Computed values

[DFT-LDA] WPtTe4 [P2/m] (remark: doubtful: it includes the strain energy of another functional's geometry): E_form = -0.04 eV per atom
[DFT (PBEsol)] TaNbN₂ [P3m1]: E_form = -1.32 eV per atom
[DFT (PBE)] MnNiO₂ [C2/m] (remark: doubtful: it includes the strain energy of another functional's geometry): E_form = -1.13 eV per atom
[optB88-vdW] β-Si₃N₄ [P6₃/m] (remark: doubtful: it includes the strain energy of another functional's geometry): E_form = -1.24 eV per atom [measured: formation enthalpy -828 kJ/mol (powder, 298.15 K, fluorine combustion calorimetry)]
[r2SCAN meta-GGA] MgLaAlO₄ [I4mm]: E_form = -2.74 eV per atom
[PW91] HfTi₃Si₄ [Pm], Pm order with 30% unlike pairs (remark: doubtful: it includes the strain energy of another functional's geometry): E_form = -0.75 eV per atom
[DFT (PBEsol)] Ba2CuSe3 [P-6]: E_form = -1.01 eV per atom
[rev-vdW-DF2] MoSnTe₄ [P-6m2]: E_form = -0.07 eV per atom